Computed values

r2SCAN+SOC gives HfZr<sub>2</sub>TaN<sub>4</sub> (P3m1, no. 156) a formation energy of -1.70 eV per atom.
DFT-PBEsol predicts that Li<sub>9</sub>Bi<sub>2</sub>Sb (Immm, no. 71) (remark: doubtful) has a mean electronic relative permittivity of 11.61 and a long-wavelength refractive index (mean over directions) of 3.407.
DFT (LDA) predicts that Sr<sub>2</sub>AsCl (R-3m, no. 166) (+2% biaxial strain parallel to (0001)) has a calculated band gap of 1.11 eV.
AM05 gives WAlO4 (P21/c) a formation energy of -2.34 eV per atom.
vdW-DF2 predicts that Sc<sub>3</sub>Y<sub>2</sub>GaN<sub>6</sub> (P-6m2, no. 187) has a calculated band gap of 1.24 eV.
r2SCAN-L gives half-Heusler MgPtSb (F-43m, no. 216) a volume of 21.0 Å³ per atom.
LAK predicts that CsLiTeBrCl5 (P1) (remark: doubtful: it includes the strain energy of another functional's geometry) has an energy of mixing from CsLiTeCl6 and CsLiTeBr6 in the P312 structure of -3.186 meV/atom.
AM05 predicts that TiMoNi (Fmmm, no. 69) (remark: doubtful: it includes the strain energy of another functional's geometry) has a formation energy of -0.18 eV per atom.
DFT-r2SCAN gives In2S3 (C2/m) a shortest distance from S to its first shell of neighbours of 2.568 Å and a longest distance from S to its first shell of neighbours of 2.788 Å.
DFT-r2SCAN predicts that Li<sub>2</sub>Ga<sub>2</sub>S<sub>3</sub>Se (C2, no. 5) (under +4.5% shear between [001] and [010]) has a lowest optical phonon at the zone centre (negative if imaginary) of 98.85 cm⁻¹, a mean electronic relative permittivity of 4.778 and a long-wavelength refractive index (mean over directions) of 2.186.
DFT-PBEsol predicts that TaSi (I4<sub>1</sub>md, no. 109) (constrained to the TaAs lattice) has a density of states within about 0.2 eV of the Fermi level of 0.868 states/eV per atom and a mean Fermi velocity of 2.380 10⁵ m/s.
AM05 gives PtPd2 (Cmcm) (-3% uniaxial strain along [001]) a density of states within about 0.2 eV of the Fermi level of 1.920 states/eV per atom.
HISS+SOC predicts that Zr<sub>2</sub>PtPdAl<sub>2</sub> (P-6m2, no. 187) (constrained to the Zr<sub>2</sub>PtPdGa<sub>2</sub> lattice) has a calculated band gap of 0.00 eV.
DFT-r2SCAN gives Sc5P4As (Immm) a density of 3.675 g/cm³, a mean distance to the nearest neighbour of 2.660 Å, a lattice constant a of 3.780 Å, a lattice constant b of 5.351 Å, a lattice constant c of 18.93 Å and a mean distance from Sc to its 6 nearest neighbours of 2.675 Å.
DFT-HSE06 gives Sn2Ge4SiC (Fmm2) (+2.4% uniaxial strain along [001], other dimensions held) a density of states within about 0.2 eV of the Fermi level of 0.012 states/eV per atom, an energy relative to the unstrained cell of 5.232 meV/atom and a uniaxial stress, positive in tension of 3.134 GPa.
DFT-r2SCAN predicts that Ge<sub>5</sub>SSe<sub>3</sub>Te (R3m, no. 160) has a formation energy of -0.13 eV per atom.
r2SCANh predicts that Al<sub>8</sub>As<sub>7</sub>Sb (P-4m2, no. 115) has a calculated smallest direct gap of 1.869 eV.
HSE12 gives K2LiI2Br (Immm) a calculated smallest direct gap of 5.350 eV.
DFT-PBEsol gives In<sub>3</sub>Al<sub>2</sub>P<sub>2</sub>Sb<sub>3</sub> (R3m, no. 160) a shear modulus (Hill average) of 23.58 GPa, a Young's modulus (Hill average) of 61.36 GPa, an elastic constant C11 of 82.06 GPa, an elastic constant C12 of 35.70 GPa, an elastic constant C13 of 30.62 GPa and an elastic constant C33 of 106.6 GPa.
PET-OMat-S (machine-learned potential) predicts that Cu<sub>2</sub>InGaS<sub>4</sub> (I-4, no. 82) has a volume of 20.4 Å³ per atom.
SevenNet-l3i5 (machine-learned potential) gives the sodium actinium lead selenide NaAcPb2Se4 (I4/mmm) a formation energy of -1.15 eV per atom.
DFT (LDA) gives PbSnZn2Te4 (I-4) a calculated smallest direct gap of 1.025 eV.
DFT-PBEsol predicts that AuGeAs<sub>2</sub> (C2/m, no. 12) (+1.5% biaxial strain parallel to (010)) has a longest distance from Ge to its first shell of neighbours of 2.818 Å and a strain normal to the (010) plane of -1.513 %.
PET-OMat-S (machine-learned potential) gives Ti<sub>2</sub>ZnN (R-3m, no. 166) a formation energy of -1.06 eV per atom.
DFT (LDA) gives Ga<sub>4</sub>BP<sub>5</sub> (R3m, no. 160) a volume of 18.2 Å³ per atom.
DFT (LDA) predicts that MgCdSi<sub>2</sub>Sb<sub>2</sub>As<sub>2</sub> (C2, no. 5) has a highest zone-centre vibration of the computed cell of 366.9 cm⁻¹.
DFT-PBEsol predicts that Ca<sub>3</sub>MoO<sub>6</sub> (C2/m, no. 12) has an elastic Debye temperature of 517.4 K.
DFT-r2SCAN gives BaV<sub>2</sub>F<sub>6</sub> (P-31m, no. 162) (remark: not the ground state) a lattice constant a of 5.522 Å, a lattice constant c of 5.526 Å, a density of 4.019 g/cm³ and a mean distance to the nearest neighbour of 2.141 Å.
DFT-r2SCAN predicts that WGe<sub>2</sub> (I4/mmm, no. 139) (+0.5% uniaxial deformation along [110]) has a lattice constant a of 3.331 Å, a lattice constant c of 8.172 Å, a density of 12.06 g/cm³, a mean distance to the nearest neighbour of 2.668 Å, a shortest distance from W to its first shell of neighbours of 2.697 Å and a longest distance from W to its first shell of neighbours of 2.760 Å. In the lab, WGe2 (MoSi2 type, I4/mmm) shows a = 3.337, c = 8.276 Å (W-rich limit of homogeneity range, quenched from 77 kbar synthesis, X-ray powder diffraction). In the lab, unstrained WGe2 (MoSi2 type, I4/mmm) shows a density of 12.1 g/cm³ (X-ray density, Ge-rich limit of homogeneity range, X-ray powder diffraction).
GFN1-xTB (tight binding) gives rock-salt InN (Fm-3m, no. 225) (-1.6% biaxial strain parallel to (110)) a volume of 14.0 Å³ per atom. Experiment gives unstrained InN (P63mc) a volume of 15.39 Å³/atom (diffraction).
DFT-PBEsol gives calcium silicofluoride (#225) (remark: without LO-TO splitting) a highest zone-center phonon frequency of 698 cm⁻¹.
DFT (LDA) predicts that Pt<sub>3</sub>SeS<sub>3</sub>Te<sub>2</sub> (P3m1, no. 156) has a density of states within about 0.2 eV of the Fermi level of 0.371 states/eV per atom.